DFT-LDA run on MgCdPb2O4 (I4mm) (remark: doubtful: it includes the strain energy of another functional's geometry) finished: formation energy = -1.49 eV atom⁻¹
r2SCAN meta-GGA run on ZrHf2SiO8 (I-4m2), on the lattice of Hf2TiSiO8 finished: reciprocal of the direction-averaged inverse hole effective mass = 2.950 m0
SevenNet-l3i5 (machine-learned potential) run on w-BN (P6_3mc), +2% uniaxial strain along [0001] finished: V/N = 6.1 Å³/atom [experiment: unstrained BN (F-43m): volume = 5.91 Å³/atom (diffraction)]
PBE+D3(BJ) run on ReMo3S6Se2 (P3m1), +3% biaxial strain in the (0001) plane finished: V/N = 18.4 Å³/atom